First-principles data

Compound	Symmetry	Method	Volume [A^3/atom]	measured
Al	Fm-3m	LDA	15.9	volume 16.41 Å³/atom (diffraction)